Relaxed structures from a DFT study of Cd on Y's site in YOF (R-3m)

They can include metastable forms and reference structures, such as a clean host or a free molecule. Learned potentials proposed many of the starting structures, and made any amorphous part.

A periodic cell (CdF44O44Y43, charge +2, atomic moments summing to 0.9 μB), relaxed in r2SCAN with forces of up to 0.11 eV/Å left:
132
Lattice="-1.8981 -1.0959 12.5995 -11.3886 2.1917 -6.2998 3.7962 -10.9587 -6.2998" pbc="T T T"
O -7.833 -8.643 -10.293
O -5.667 -7.715 -8.64
O -7.561 -4.35 -8.604
Y -3.763 -8.784 -8.038
Y -5.697 -5.519 -8.045
Cd -7.291 -8.947 -7.675
F -7.737 -6.61 -7.054
F -1.909 -9.883 -6.992
F -3.805 -6.586 -6.996
F -9.47 -3.249 -6.977
F -0.09 -8.714 -5.685
F -5.739 -5.521 -5.657
F -3.746 -8.74 -5.574
F -9.563 -5.454 -5.626
F -1.896 -5.492 -5.622
F -7.569 -2.196 -5.621
F -7.557 -8.793 -5.485
F -9.696 1.209 -5.447
Y 1.691 -9.739 -4.887
Y -7.582 -6.579 -4.574
Y -3.801 -6.571 -4.584
Y -5.699 -3.29 -4.575
Y -7.579 -0.022 -4.555
Y -5.681 -9.877 -4.51
Y -1.945 -9.849 -4.528
Y -0.03 -6.53 -4.548
Y -9.474 -3.315 -4.535
O -5.68 -7.668 -3.998
O -1.882 -7.662 -3.99
O -7.592 -4.398 -4.013
O -3.809 -4.386 -4.03
O -9.476 -1.135 -4.023
O -5.697 -1.103 -4.005
O 1.853 -7.754 -3.935
O 2.765 -10.37 -2.996
O -5.702 -9.86 -2.258
O -7.583 -6.574 -2.302
O -3.787 -6.566 -2.303
O -0.005 -6.525 -2.253
O -9.466 -3.295 -2.264
O -5.696 -3.29 -2.293
O -1.915 -3.276 -2.312
O -11.34 -0.019 -2.317
O -7.585 -0.013 -2.318
O -3.806 0.002 -2.303
O -1.935 -9.863 -2.236
Y -9.459 -7.663 -1.755
Y -1.925 -7.636 -1.759
Y -1.912 -1.105 -1.77
Y -5.687 -7.657 -1.744
Y 1.942 -7.468 -1.685
Y -7.578 -4.39 -1.723
Y -3.801 -4.376 -1.744
Y -0.026 -4.337 -1.744
Y -9.456 -1.12 -1.712
Y -5.69 -1.101 -1.731
F 0.536 -9.074 -1.13
F -7.588 -8.753 -0.672
F -3.802 -8.723 -0.664
F -9.487 -5.512 -0.666
F -5.686 -5.483 -0.684
F -1.924 -5.464 -0.67
F -3.785 -2.175 -0.676
F -0.012 -2.196 -0.67
F -7.557 -2.169 -0.645
F -9.273 0.982 -0.55
F -1.69 -7.764 0.555
F -0.063 -10.906 0.678
F -9.523 -7.728 0.703
F -5.7 -7.658 0.696
F -7.596 -4.39 0.694
F -3.805 -4.352 0.698
F 0.008 -4.396 0.688
F -9.512 -1.122 0.738
F -1.884 -1.043 0.695
F -5.632 -1.062 0.753
Y -3.772 -8.775 1.705
Y -7.459 -8.703 1.721
Y -9.477 -5.471 1.733
Y -5.669 -5.463 1.724
Y -1.883 -5.488 1.733
Y 0.015 -2.34 1.739
Y -11.384 -2.185 1.746
Y -7.597 -2.194 1.749
Y -3.796 -2.2 1.734
Y 0.027 -8.768 1.786
O -3.745 -6.596 2.239
O -5.651 -9.864 2.254
O 1.907 -9.858 2.288
O -1.905 -9.849 2.284
O -7.586 -6.57 2.275
O 0.001 -6.566 2.324
O -9.488 -3.295 2.3
O -5.704 -3.289 2.295
O -1.892 -3.295 2.281
O -11.403 -0.005 2.323
O -7.59 -0.004 2.32
O -3.74 0.085 2.374
O -3.801 -8.757 3.992
O 0.007 -8.764 4.005
O -5.686 -5.514 3.984
O -1.899 -5.458 4.009
O -11.395 -2.187 4.015
O -7.608 -2.176 4.038
O -3.812 -2.244 3.991
Y -1.932 -9.843 4.505
Y -3.782 -6.575 4.554
Y -0.001 -6.566 4.582
Y -9.48 -3.253 4.572
Y -5.719 -3.344 4.563
Y -1.878 -3.277 4.568
Y -3.947 -0.142 4.622
Y -11.417 0.008 4.566
Y -7.629 0.007 4.599
F -0.039 -10.936 5.515
F -1.886 -7.654 5.605
F -7.578 -4.413 5.603
F -3.804 -4.391 5.615
F -0.001 -4.4 5.629
F -5.708 -1.144 5.608
F -1.946 -0.953 5.553
F -9.579 -1.05 5.676
F -1.895 -3.226 6.946
F 0.004 -6.625 7.035
F -5.706 -3.287 6.983
F -7.572 -0.016 6.967
Y -3.816 -4.376 8.004
Y -5.71 -1.103 8.043
Y -1.905 -1.09 8.03
O -1.915 -5.457 8.577
O -3.801 -2.183 8.569
O -1.912 -1.092 10.309

A periodic cell (CdF44O44Y43, charge -2, atomic moments summing to 0.6 μB), relaxed in r2SCAN with forces of up to 0.10 eV/Å left:
132
Lattice="-1.8981 -1.0959 12.5995 -11.3886 2.1917 -6.2998 3.7962 -10.9587 -6.2998" pbc="T T T"
O -7.588 -8.772 -10.52
O -5.528 -7.581 -8.641
O -7.588 -4.361 -8.615
Cd -7.589 -8.772 -8.063
Y -3.808 -8.772 -8.034
Y -5.7 -5.496 -8.03
F -1.89 -9.874 -6.975
F -9.476 -3.287 -6.967
F -3.756 -6.553 -6.935
F -7.587 -6.34 -6.876
F -0.002 -8.765 -5.606
F -3.747 -8.729 -5.57
F -9.546 -5.464 -5.566
F -5.633 -5.463 -5.566
F -1.872 -5.47 -5.587
F -7.566 -2.207 -5.621
F -9.427 1.061 -5.644
F -7.591 -8.765 -5.378
Y -5.701 -9.855 -4.569
Y -1.89 -9.865 -4.554
Y -7.591 -6.588 -4.565
Y -9.491 -3.283 -4.557
Y -5.681 -3.298 -4.565
Y -7.569 -0.01 -4.58
Y 1.903 -9.872 -4.545
Y -3.772 -6.571 -4.546
Y 0.018 -6.584 -4.542
O -5.656 -7.652 -3.978
O -1.875 -7.669 -3.978
O 1.915 -7.648 -4.022
O -7.589 -4.38 -4.007
O -3.773 -4.376 -3.982
O -9.446 -1.102 -4.036
O -5.663 -1.112 -4.016
O -5.684 -9.864 -2.279
O -1.903 -9.866 -2.281
O 1.739 -9.781 -2.336
O -7.591 -6.575 -2.279
O -3.778 -6.573 -2.265
O 0.01 -6.573 -2.265
O -9.487 -3.289 -2.293
O -5.693 -3.298 -2.295
O -1.886 -3.288 -2.273
O -11.387 -0.187 -2.346
O -7.554 -0.017 -2.328
O -3.791 -0.001 -2.285
Y -9.493 -7.667 -1.72
Y -5.69 -7.673 -1.727
Y -1.879 -7.68 -1.715
Y 1.914 -7.693 -1.725
Y -7.595 -4.381 -1.739
Y -3.789 -4.383 -1.723
Y 0.012 -4.389 -1.711
Y -9.491 -1.08 -1.741
Y -5.693 -1.101 -1.743
Y -1.891 -1.094 -1.72
F -7.584 -8.768 -0.69
F -3.793 -8.769 -0.676
F -9.494 -5.452 -0.703
F -5.697 -5.482 -0.69
F -1.891 -5.478 -0.67
F -7.586 -2.193 -0.693
F -3.815 -2.211 -0.705
F 0.005 -2.191 -0.686
F -0.037 -8.753 -0.634
F -9.277 0.978 -0.588
F -0.043 -10.924 0.733
F -5.689 -7.668 0.686
F -1.919 -7.661 0.708
F -9.486 -7.613 0.657
F -7.595 -4.373 0.665
F -3.814 -4.404 0.675
F 0.002 -4.389 0.692
F -9.498 -1.143 0.72
F -5.711 -1.106 0.672
F -1.955 -1.128 0.654
Y -7.592 -8.772 1.749
Y -3.805 -8.769 1.748
Y -9.489 -5.473 1.728
Y -5.707 -5.49 1.739
Y -11.384 -2.202 1.75
Y -7.596 -2.192 1.729
Y -3.813 -2.202 1.723
Y 0.003 -2.193 1.748
Y -0.017 -8.757 1.756
Y -1.908 -5.472 1.75
O -5.663 -9.892 2.265
O -1.916 -9.859 2.318
O 1.864 -9.842 2.322
O -3.804 -6.575 2.304
O -0.018 -6.561 2.313
O -7.603 -6.544 2.272
O -9.483 -3.284 2.3
O -5.715 -3.307 2.279
O -1.938 -3.298 2.264
O -11.383 -0.034 2.319
O -7.586 -0.003 2.295
O -3.822 -0.031 2.271
O -3.792 -8.765 4.023
O -0.015 -8.755 4.033
O -5.692 -5.477 4.013
O -1.914 -5.482 4.021
O -11.379 -2.204 4.033
O -7.581 -2.196 4.003
O -3.825 -2.215 3.974
Y -1.904 -9.863 4.583
Y -3.807 -6.576 4.578
Y -0.006 -6.555 4.577
Y -9.477 -3.299 4.568
Y -5.691 -3.293 4.561
Y -1.892 -3.273 4.564
Y -11.38 -0.002 4.58
Y -7.583 -0.006 4.565
Y -3.781 -0.01 4.569
F -0.002 -10.956 5.61
F -1.904 -7.669 5.632
F -7.582 -4.383 5.622
F -3.802 -4.387 5.631
F -9.452 -1.11 5.598
F -5.691 -1.114 5.622
F 0.001 -4.417 5.654
F -2.109 -1.22 5.719
F -0.005 -6.576 6.994
F -5.679 -3.298 6.99
F -1.884 -3.345 7.032
F -7.561 -0.005 6.975
Y -3.778 -4.385 8.05
Y -5.681 -1.095 8.04
Y -1.883 -1.087 8.036
O -1.891 -5.495 8.626
O -3.793 -2.198 8.603
O -1.893 -1.096 10.322

A periodic cell (CdF44O44Y43, charge -4, atomic moments summing to 0.6 μB), relaxed in r2SCAN:
132
Lattice="-1.8981 -1.0959 12.5995 -11.3886 2.1917 -6.2998 3.7962 -10.9587 -6.2998" pbc="T T T"
O -7.647 -8.775 -10.734
O -7.618 -4.334 -8.637
Cd -7.14 -8.514 -8.312
Y -3.84 -8.743 -8.133
Y -5.678 -5.528 -8.122
F -1.903 -9.892 -6.983
F -9.482 -3.282 -6.961
F -3.792 -6.502 -6.787
F -7.623 -6.188 -6.778
F -9.425 1.003 -5.692
F -0.03 -8.764 -5.614
F -1.865 -5.459 -5.56
F -7.582 -2.235 -5.625
F -7.585 -8.757 -5.49
F -3.734 -8.705 -5.54
F -9.617 -5.457 -5.544
F -5.653 -5.463 -5.49
Y -1.899 -9.861 -4.562
Y 1.917 -9.852 -4.55
Y -5.702 -9.849 -4.565
Y -7.602 -6.585 -4.56
Y -5.7 -3.318 -4.571
Y -7.597 -0.057 -4.599
Y -3.795 -6.579 -4.518
Y -0.014 -6.565 -4.534
Y -9.522 -3.294 -4.545
O -5.689 -7.667 -3.959
O -1.882 -7.665 -3.953
O 1.85 -7.635 -4.018
O -7.627 -4.383 -3.995
O -3.78 -4.372 -3.966
O -9.492 -1.136 -4.042
O -5.657 -1.135 -4.033
O -7.543 -0.043 -2.361
O -5.691 -9.863 -2.259
O -1.899 -9.868 -2.283
O 1.799 -9.821 -2.323
O -7.609 -6.572 -2.258
O -9.525 -3.263 -2.284
O -5.725 -3.308 -2.302
O -1.901 -3.285 -2.264
O -11.43 -0.085 -2.315
O -3.793 -0.015 -2.295
O -3.795 -6.577 -2.234
O 0 -6.57 -2.244
Y -5.714 -1.096 -1.762
Y -9.512 -1.005 -1.769
Y -9.504 -7.665 -1.704
Y -5.706 -7.669 -1.704
Y -1.879 -7.685 -1.697
Y 1.946 -7.711 -1.739
Y -7.635 -4.361 -1.731
Y -3.813 -4.379 -1.713
Y 0.004 -4.389 -1.702
Y -1.891 -1.095 -1.726
F -7.6 -8.765 -0.672
F -3.786 -8.783 -0.671
F -0.036 -8.775 -0.65
F -5.721 -5.46 -0.681
F -1.907 -5.474 -0.667
F -9.53 -5.409 -0.719
F -3.861 -2.228 -0.723
F -0.015 -2.192 -0.698
F -7.605 -2.145 -0.708
F -9.173 0.909 -0.497
F -5.669 -7.651 0.638
F -9.567 -7.55 0.611
F -7.625 -4.286 0.623
F -2.024 -1.164 0.611
F -0.03 -10.922 0.726
F -1.91 -7.662 0.707
F -3.815 -4.394 0.677
F -0.016 -4.398 0.682
F -9.531 -1.164 0.739
F -5.713 -1.098 0.671
Y -9.547 -5.454 1.713
Y -7.605 -2.188 1.719
Y -3.813 -2.197 1.72
Y -7.517 -8.753 1.808
Y -3.842 -8.759 1.789
Y -0.027 -8.758 1.764
Y -5.738 -5.522 1.773
Y -1.931 -5.457 1.773
Y -11.393 -2.177 1.759
Y 0.019 -2.151 1.759
O -5.553 -10.024 2.119
O -7.691 -6.406 2.161
O -1.907 -9.874 2.304
O 1.871 -9.851 2.315
O -3.794 -6.557 2.296
O -0.053 -6.553 2.334
O -9.502 -3.259 2.303
O -5.719 -3.283 2.261
O -1.927 -3.289 2.274
O -11.389 -0.003 2.318
O -7.591 0.004 2.292
O -3.823 -0.018 2.268
O -6.194 -7.97 3.424
O -0.013 -8.753 4.032
O -1.96 -5.476 4.039
O -5.7 -5.373 4.022
O -11.389 -2.19 4.042
O -7.581 -2.188 4
O -3.804 -2.204 3.966
O -3.71 -8.808 4.05
Y -3.929 -6.633 4.542
Y -1.893 -9.874 4.585
Y -0.053 -6.537 4.584
Y -9.479 -3.308 4.559
Y -5.686 -3.264 4.557
Y -1.896 -3.254 4.571
Y -11.39 0.007 4.595
Y -7.581 -0.004 4.571
Y -3.745 -0.007 4.555
F -0.016 -10.979 5.602
F -7.601 -4.396 5.62
F -0.024 -4.387 5.644
F -9.439 -1.128 5.581
F -5.637 -1.123 5.602
F -1.902 -7.667 5.651
F -3.817 -4.369 5.658
F -2.051 -1.177 5.701
F -7.482 -0.068 6.91
F -0.045 -6.533 6.997
F -5.696 -3.302 6.992
F -1.893 -3.321 7.039
Y -3.791 -4.384 8.05
Y -5.69 -1.096 8.03
Y -1.876 -1.069 8.008
O -1.9 -5.477 8.642
O -3.784 -2.191 8.588
O -1.895 -1.088 10.316

A periodic cell (CdF44O44Y43, charge +1), relaxed in r2SCAN:
132
Lattice="-1.8981 -1.0959 12.5995 -11.3886 2.1917 -6.2998 3.7962 -10.9587 -6.2998" pbc="T T T"
O -7.616 -8.695 -10.374
O -5.62 -7.649 -8.584
O -7.587 -4.348 -8.56
Y -5.7 -5.508 -8.051
Cd -7.448 -8.869 -8.04
Y -3.788 -8.769 -8.02
F -7.907 -6.748 -7.221
F -1.896 -9.862 -6.953
F -3.78 -6.553 -6.952
F -9.506 -3.27 -6.993
F -5.813 -5.542 -5.699
F -7.567 -8.774 -5.575
F 0.024 -8.775 -5.617
F -3.764 -8.743 -5.579
F -1.876 -5.49 -5.598
F -9.476 -5.427 -5.612
F -7.602 -2.184 -5.615
F -9.497 1.105 -5.604
Y 2.055 -9.785 -4.853
Y -5.719 -9.855 -4.576
Y -7.601 -6.587 -4.592
Y -3.802 -6.577 -4.571
Y 0.011 -6.57 -4.555
Y -5.712 -3.288 -4.565
Y -1.953 -9.802 -4.542
Y -9.483 -3.261 -4.538
Y -7.595 0.005 -4.55
O -5.687 -7.66 -4.006
O -1.887 -7.665 -3.99
O 1.958 -7.712 -3.954
O -7.593 -4.379 -4.006
O -3.829 -4.406 -4.031
O -9.494 -1.074 -3.998
O -5.705 -1.112 -3.987
O 1.064 -10.226 -2.972
O -5.711 -9.857 -2.29
O -1.924 -9.889 -2.255
O -7.588 -6.569 -2.326
O -3.78 -6.582 -2.288
O -0.011 -6.551 -2.28
O -9.467 -3.259 -2.269
O -5.695 -3.29 -2.287
O -1.919 -3.297 -2.307
O -11.387 -0.056 -2.272
O -7.571 -0.005 -2.29
O -3.805 0 -2.268
Y -9.464 -7.651 -1.791
Y -1.901 -1.112 -1.764
Y -5.695 -7.668 -1.741
Y -1.904 -7.665 -1.724
Y 1.888 -7.527 -1.708
Y -7.587 -4.381 -1.736
Y -3.809 -4.391 -1.742
Y -0.021 -4.348 -1.729
Y -9.476 -1.078 -1.709
Y -5.691 -1.097 -1.716
F 0.177 -8.87 -0.728
F -7.592 -8.758 -0.695
F -3.798 -8.759 -0.677
F -9.483 -5.45 -0.701
F -5.694 -5.485 -0.688
F -1.903 -5.478 -0.674
F -3.808 -2.216 -0.674
F -0.03 -2.169 -0.679
F -7.512 -2.148 -0.622
F -9.374 1.045 -0.622
F -1.825 -7.701 0.647
F -9.449 -7.602 0.602
F -5.695 -7.67 0.691
F -7.591 -4.374 0.687
F -3.79 -4.382 0.7
F 0 -4.362 0.691
F -9.494 -1.125 0.706
F -1.95 -1.066 0.667
F -0.082 -10.973 0.768
F -5.523 -1.002 0.836
Y -3.798 -8.77 1.737
Y -5.694 -5.5 1.726
Y -1.879 -5.477 1.745
Y -9.464 -5.445 1.744
Y -3.778 -2.275 1.747
Y -11.387 -2.188 1.742
Y -7.59 -2.182 1.75
Y -7.564 -8.765 1.75
Y 0.003 -8.742 1.756
Y 0.003 -2.163 1.764
O -5.682 -9.865 2.297
O -1.907 -9.852 2.306
O 1.888 -9.854 2.257
O -7.605 -6.57 2.283
O -3.771 -6.579 2.279
O 0.011 -6.556 2.308
O -9.484 -3.275 2.306
O -5.694 -3.311 2.286
O -1.898 -3.279 2.3
O -11.396 -0.01 2.296
O -7.599 0.018 2.29
O -3.691 0.079 2.37
O -3.796 -8.757 4.019
O 0.006 -8.747 4.004
O -5.704 -5.51 3.996
O -1.895 -5.463 4.018
O -11.399 -2.185 4.022
O -7.593 -2.186 4.006
O -3.848 -2.204 4.023
Y -1.913 -9.839 4.55
Y -3.791 -6.577 4.569
Y 0.01 -6.555 4.582
Y -9.486 -3.258 4.577
Y -5.73 -3.347 4.567
Y -1.89 -3.27 4.582
Y -11.404 0.011 4.572
Y -7.651 0.005 4.574
Y -4.005 -0.141 4.834
F 0.018 -10.944 5.51
F -1.884 -7.671 5.626
F -7.585 -4.385 5.625
F -3.814 -4.395 5.615
F -0.009 -4.406 5.646
F -9.497 -1.086 5.618
F -1.972 -0.961 5.602
F -5.805 -1.167 5.682
F 0.007 -6.609 7.021
F -5.697 -3.306 7.004
F -1.91 -3.25 6.96
F -7.601 0.006 7.002
Y -3.811 -4.392 8.019
Y -1.879 -1.097 8.023
Y -5.73 -1.114 8.092
O -1.899 -5.473 8.589
O -3.802 -2.203 8.588
O -1.896 -1.089 10.29

A periodic cell (CdF22O22Y21, charge +1), relaxed in r2SCAN with forces of up to 0.11 eV/Å left:
66
Lattice="7.5924 -6.5752 0 -7.5924 -2.1917 6.2998 -1.8981 -7.6711 -6.2998" pbc="T T T"
F -0.398 -8.552 -5.302
Y 3.631 -13.065 -4.801
Y -1.953 -9.978 -4.517
Y 1.888 -9.843 -4.544
O 0.013 -10.977 -4.028
O 3.774 -10.967 -4.035
O 1.913 -7.671 -4.041
O -2.414 -7.397 -3.58
O -3.425 -6.786 -2.59
O 0.009 -13.19 -2.281
O -1.865 -9.965 -2.287
O 1.944 -9.873 -2.286
O 5.716 -9.86 -2.319
O 0.06 -6.6 -2.297
Y 0.047 -11 -1.751
Y 3.88 -10.923 -1.764
Y -5.705 -7.779 -1.767
Y 5.72 -7.689 -1.764
Y -3.801 -10.958 -1.716
Y 1.925 -7.686 -1.733
Y -0.005 -4.416 -1.716
Cd -1.666 -7.834 -1.481
F 2.208 -12.251 -0.944
F -1.899 -12.126 -0.657
F -7.522 -8.822 -0.709
F -3.872 -8.754 -0.658
F 3.859 -8.784 -0.69
F 1.891 -5.487 -0.683
F 0.041 -2.233 -0.685
F -5.858 -11.928 -0.576
F 0.155 -8.889 -0.58
F -1.928 -5.421 -0.642
F 0.115 -11.118 0.596
F 3.737 -4.332 0.602
F -1.877 -14.391 0.682
F -3.782 -10.983 0.668
F 1.94 -7.658 0.697
F -5.759 -7.642 0.708
F 5.788 -7.635 0.68
F -3.862 -4.371 0.678
F -0.006 -4.382 0.724
F -1.869 -7.693 0.759
Y -1.879 -12.072 1.703
Y -3.773 -8.791 1.708
Y 0.019 -8.765 1.745
Y 3.79 -8.784 1.712
Y -5.681 -5.487 1.74
Y -1.928 -5.501 1.731
Y 1.872 -5.494 1.733
Y -7.533 -8.685 1.784
O -1.854 -9.906 2.249
O 1.884 -9.865 2.299
O -7.602 -6.56 2.323
O -3.801 -6.6 2.266
O -0.01 -6.572 2.303
O 3.793 -6.55 2.278
O -1.935 -3.318 2.283
O -3.779 -8.792 3.987
O -0.007 -8.763 4.019
O -5.693 -5.493 3.98
O -1.946 -5.465 4.038
O -3.798 -2.234 3.958
Y -3.833 -6.593 4.516
Y -5.724 -3.3 4.539
Y -0.004 -6.571 4.558
F -1.937 -7.665 5.544

A periodic cell (CdF22O22Y21, charge -3), relaxed in r2SCAN with forces of up to 0.15 eV/Å left:
66
Lattice="7.5924 -6.5752 0 -7.5924 -2.1917 6.2998 -1.8981 -7.6711 -6.2998" pbc="T T T"
F 0.102 -8.798 -5.696
Y -1.861 -9.88 -4.577
Y 1.98 -9.871 -4.615
Y 3.846 -13.168 -4.539
O -1.863 -7.708 -4.295
O 0.126 -10.947 -4.078
O 3.874 -10.954 -4.049
O -1.879 -10.326 -2.459
O 1.977 -9.872 -2.385
O -4.007 -6.438 -2.362
O 0.325 -6.391 -2.384
O 0.04 -13.14 -2.288
O 5.703 -9.803 -2.319
Y 3.824 -10.963 -1.763
Y -3.795 -10.943 -1.781
Y 0.057 -10.948 -1.774
Y -5.664 -7.665 -1.753
Y 1.92 -7.682 -1.774
Y 5.699 -7.654 -1.749
Y -0.001 -4.369 -1.741
Cd -1.822 -7.775 -1.641
F -5.661 -12.075 -0.732
F -7.583 -8.762 -0.713
F 3.777 -8.77 -0.708
F -0.009 -2.158 -0.688
F -1.888 -12.135 -0.647
F 1.858 -12.009 -0.632
F 1.986 -5.376 -0.626
F -1.882 -5.139 -0.557
F 0.462 -8.994 -0.52
F -4.147 -8.937 -0.546
F 5.614 -7.662 0.607
F -1.854 -14.23 0.661
F -3.735 -11.018 0.658
F -0.061 -10.992 0.715
F -5.763 -7.592 0.73
F 1.954 -7.554 0.696
F -3.891 -4.37 0.705
F 0.083 -4.356 0.721
F 3.906 -4.389 0.664
F -1.913 -7.6 1.063
Y -1.885 -12.039 1.713
Y 3.763 -8.754 1.69
Y -3.794 -8.736 1.714
Y -0.024 -8.723 1.707
Y -5.745 -5.451 1.734
Y 1.954 -5.451 1.737
Y -1.903 -5.444 1.719
Y -7.579 -8.762 1.754
O -5.638 -9.898 2.23
O -1.966 -3.258 2.207
O -1.908 -9.856 2.286
O 1.846 -9.832 2.271
O 3.81 -6.599 2.272
O -7.627 -6.529 2.291
O -3.864 -6.524 2.312
O 0.06 -6.517 2.306
O -3.838 -2.213 3.936
O -3.78 -8.746 4.005
O -0.003 -8.741 3.996
O -1.901 -5.467 3.982
O -5.711 -5.424 4.017
Y -3.808 -6.555 4.545
Y -5.702 -3.25 4.55
Y 0.016 -6.531 4.556
F -1.868 -7.636 5.563

A periodic cell (CdF22O22Y21, charge +2, net moment 1 μB), relaxed in HSE06 with forces of up to 0.19 eV/Å left:
66
Lattice="7.5924 -6.5752 0 -7.5924 -2.1917 6.2998 -1.8981 -7.6711 -6.2998" pbc="T T T"
F -0.229 -8.646 -5.369
Y 3.567 -13.01 -4.867
Y -1.921 -10.013 -4.573
Y 1.864 -9.808 -4.536
O -0.003 -10.991 -4.019
O 3.74 -11.006 -3.952
O 1.922 -7.622 -4.027
O -2.185 -7.508 -3.967
O 1.949 -14.151 -3.904
O -2.914 -7.073 -2.976
O -5.734 -9.899 -2.307
O -1.865 -9.873 -2.328
O 1.881 -9.805 -2.291
O 5.702 -9.813 -2.319
O 0.001 -6.624 -2.314
O -0.04 -13.161 -2.24
Y -0.007 -10.958 -1.76
Y 5.715 -7.651 -1.773
Y -3.808 -10.922 -1.723
Y 3.824 -10.735 -1.69
Y -5.852 -7.803 -1.671
Y 1.915 -7.626 -1.737
Y -0.053 -4.424 -1.725
Cd -1.591 -7.865 -1.363
F 2.439 -12.355 -1.164
F -1.951 -12.036 -0.678
F -7.596 -8.811 -0.652
F -3.872 -8.657 -0.715
F 3.817 -8.706 -0.685
F -2.058 -5.455 -0.729
F 1.855 -5.493 -0.699
F -0.002 -2.215 -0.66
F -5.819 -11.966 -0.604
F 0.197 -8.888 -0.494
F 0.173 -11.215 0.533
F 3.7 -4.339 0.608
F -1.934 -14.282 0.696
F -3.81 -10.955 0.705
F -5.783 -7.587 0.697
F 5.711 -7.603 0.698
F -0.056 -4.407 0.702
F -3.912 -4.312 0.697
F -1.87 -7.656 0.817
F 1.976 -7.605 0.783
Y -1.893 -12.066 1.722
Y -3.759 -8.766 1.724
Y -1.953 -5.469 1.749
Y 3.777 -8.751 1.77
Y -7.49 -8.688 1.759
Y 0.031 -8.725 1.81
Y -5.71 -5.459 1.798
Y 1.865 -5.491 1.779
O -1.833 -9.89 2.248
O 1.863 -9.853 2.345
O -7.626 -6.579 2.345
O -3.828 -6.566 2.278
O -0.026 -6.537 2.334
O -1.93 -3.277 2.294
O -3.777 -8.756 3.969
O -5.741 -5.487 4.008
O -1.969 -5.428 4.015
O -0.016 -8.729 4.054
Y -3.856 -6.552 4.507
Y -0.057 -6.521 4.567
Y -5.744 -3.312 4.581
F -1.964 -7.621 5.533

A periodic cell (CdF22O22Y21, charge +1), relaxed in HSE06 with forces of up to 0.53 eV/Å left:
66
Lattice="7.5924 -6.5752 0 -7.5924 -2.1917 6.2998 -1.8981 -7.6711 -6.2998" pbc="T T T"
F -0.129 -8.698 -5.488
Y 3.662 -13.076 -4.809
Y -1.942 -9.918 -4.536
Y 1.867 -9.822 -4.538
O -2.014 -7.609 -4.104
O -0.008 -10.963 -4.011
O 3.752 -10.993 -3.95
O 1.9 -7.633 -4.012
O 1.92 -14.169 -3.908
O -2.885 -7.097 -3.018
O -1.885 -9.901 -2.304
O 1.878 -9.821 -2.281
O 5.702 -9.799 -2.314
O 0.029 -6.59 -2.266
O -0.038 -13.144 -2.239
Y -0.02 -10.945 -1.757
Y 5.706 -7.639 -1.767
Y -3.812 -10.928 -1.725
Y 3.834 -10.756 -1.712
Y -5.846 -7.804 -1.681
Y 1.905 -7.634 -1.731
Y -0.049 -4.41 -1.704
Cd -1.656 -7.824 -1.427
F 2.466 -12.375 -1.166
F -1.955 -12.021 -0.673
F -7.614 -8.793 -0.663
F -3.911 -8.697 -0.678
F 3.792 -8.73 -0.698
F 1.886 -5.474 -0.665
F -2.034 -5.399 -0.682
F -0.027 -2.185 -0.659
F -5.772 -12.009 -0.632
F 0.148 -8.88 -0.516
F 0.176 -11.218 0.534
F -1.924 -14.213 0.668
F -3.819 -10.955 0.712
F -5.794 -7.578 0.704
F 5.624 -7.641 0.664
F -0.041 -4.385 0.707
F 3.747 -4.353 0.652
F -3.932 -4.325 0.702
F -1.892 -7.644 0.791
F 1.954 -7.617 0.76
Y -1.898 -12.065 1.727
Y -3.788 -8.754 1.73
Y -1.941 -5.46 1.744
Y 3.763 -8.756 1.77
Y -7.571 -8.709 1.804
Y 0.012 -8.714 1.792
Y -5.72 -5.473 1.817
Y 1.875 -5.463 1.773
O -1.851 -9.877 2.245
O 1.839 -9.853 2.343
O -3.826 -6.559 2.3
O -0.016 -6.534 2.323
O -1.94 -3.27 2.295
O -7.636 -6.575 2.363
O -3.787 -8.756 3.983
O -0.018 -8.727 4.04
O -5.732 -5.487 4.031
O -1.95 -5.434 4.011
O -3.85 -2.234 4
Y -3.834 -6.554 4.54
Y -0.049 -6.522 4.567
Y -5.749 -3.309 4.596
F -1.935 -7.632 5.546

A periodic cell (CdF22O22Y21, net moment 1 μB), relaxed in HSE06:
66
Lattice="7.5924 -6.5752 0 -7.5924 -2.1917 6.2998 -1.8981 -7.6711 -6.2998" pbc="T T T"
F -0.063 -8.737 -5.58
Y 3.711 -13.1 -4.583
Y -1.898 -9.967 -4.569
Y 1.899 -9.848 -4.557
O -1.901 -7.666 -4.124
O 0.013 -10.966 -3.999
O 3.783 -10.958 -4.016
O 1.915 -7.66 -4.02
O 0.003 -13.15 -2.292
O -5.699 -9.869 -2.323
O -1.898 -9.851 -2.337
O 1.917 -9.856 -2.311
O 5.688 -9.857 -2.323
O -3.759 -6.591 -2.346
O -0.019 -6.594 -2.345
Y 3.819 -10.971 -1.745
Y -3.8 -10.94 -1.741
Y 0.015 -10.939 -1.737
Y -5.669 -7.678 -1.747
Cd -1.892 -7.679 -1.698
Y 1.886 -7.679 -1.741
Y 5.69 -7.669 -1.748
Y -0.022 -4.399 -1.749
F -1.894 -12.054 -0.696
F 1.921 -12.059 -0.718
F -5.721 -12.03 -0.672
F -7.562 -8.764 -0.695
F 3.817 -8.764 -0.678
F 1.875 -5.485 -0.708
F -0.01 -2.219 -0.695
F -3.902 -8.823 -0.634
F 0.099 -8.824 -0.633
F -1.894 -5.354 -0.629
F -1.892 -14.292 0.7
F -3.782 -10.989 0.7
F 0.002 -10.996 0.696
F -1.9 -7.668 0.701
F -5.706 -7.631 0.708
F 1.921 -7.646 0.703
F 5.742 -7.645 0.713
F -3.835 -4.375 0.707
F 0.034 -4.389 0.719
F 3.775 -4.381 0.684
Y -1.899 -12.05 1.735
Y -3.771 -8.763 1.732
Y -0.006 -8.759 1.731
Y 3.791 -8.768 1.736
Y -7.505 -8.71 1.722
Y -5.697 -5.459 1.749
Y -1.912 -5.5 1.739
Y 1.891 -5.493 1.759
O -1.889 -9.862 2.291
O 1.886 -9.849 2.298
O -7.59 -6.568 2.301
O -3.802 -6.574 2.297
O -0.007 -6.576 2.304
O 3.793 -6.568 2.295
O -1.904 -3.307 2.284
O -3.798 -8.768 4.004
O -0.007 -8.762 4.017
O -5.699 -5.473 4
O -1.91 -5.473 4.014
Y -3.808 -6.576 4.547
Y -0.002 -6.568 4.556
Y -5.704 -3.282 4.553
F -1.916 -7.662 5.61
